Benchmark for SiO2 (P3121)

Lattice constant c: calculated: DFT (LDA) 5.382 Å | expt.: 5.397 Å (α-quartz, single crystal); 5.404 Å (quartz (low, below 573 C)); 5.4 Å (low quartz (trigonal), low-temperature form, called beta in source); 5.394 Å (quartz)
Volume: calculated: PBE+D3 12.49 Å³/atom; rigid-ion Morse (force field) 12.68 Å³/atom; SevenNet-l3i5+D3(BJ) (machine-learned potential) 12.62 Å³/atom; DFT-PBE 13.43 Å³/atom; DFT (LDA) 12.32 Å³/atom; r²SCAN+rVV10 12.26 Å³/atom; PW91 13.44 Å³/atom; DFT-PBEsol 12.83 Å³/atom; PET-OMAD-S (machine-learned potential) 12.89 Å³/atom; DFT-r2SCAN 12.61 Å³/atom | expt.: 12.56 Å³/atom (diffraction)
Static dielectric constant: calculated: DFT (LDA) 4.733; DFT-PBEsol 4.697; DFT-r2SCAN 4.468 | expt.: 4.3 (quartz, 293 K)
Young's modulus: calculated: r²SCAN+rVV10 100 GPa | expt.: 76 GPa (quartz, single crystal, whisker, tensile along whisker axis); 95.6 GPa (single crystal, Hill average of measured single-crystal constants); 75.8 GPa (quartz, single crystal, whisker, 2-10 micron)
Lattice constant a: calculated: DFT (LDA) 4.877 Å | expt.: 4.91 Å (α-quartz); 4.913 Å (low quartz (α-quartz)); 4.92 Å (alpha-quartz, powder XRD)
Shear modulus: calculated: r²SCAN+rVV10 45 GPa | expt.: 45 GPa (quartz); 44.3 GPa (295 K, Voigt-Reuss-Hill average of measured elastic constants); 45.6 GPa (quartz)
Cohesive energy: calculated: r²SCAN+rVV10 6.56 eV/atom; diffusion Monte Carlo on cohesion (with LDA's fixed nodes) 6.52 eV/atom | expt.: 6.3861 eV per atom (α-quartz, 0 K); 1857 kJ/mol, or 6.416 eV per atom (α-quartz, 298 K, atomisation enthalpy at 25 °C); 446 kcal/mol, or 6.45 eV per atom (quartz, 298 K)
Electronic dielectric constant: calculated: DFT-PBEsol 2.496; DFT-r2SCAN 2.384; DFT (LDA) 2.53; r²SCAN+D3(BJ)-ATM 2.418 | expt.: 2.4 (α-quartz)
Highest zone-center phonon (calculated without LO-TO splitting): calculated: DFT-PBEsol 1134 cm⁻¹; SevenNet-l3i5+D3(BJ) (machine-learned potential) 1123 cm⁻¹; DFT-PBE 1139 cm⁻¹; DFT (LDA) 1145 cm⁻¹; DFT-r2SCAN 1163 cm⁻¹; rigid-ion Morse (force field) 1052 cm⁻¹ | expt.: 1157 cm⁻¹ (1.5 K, infrared reflectivity fit)
Bulk modulus: calculated: r²SCAN+rVV10 43 GPa | expt.: 37 GPa (quartz, adiabatic); 36 GPa (quartz, 298 K)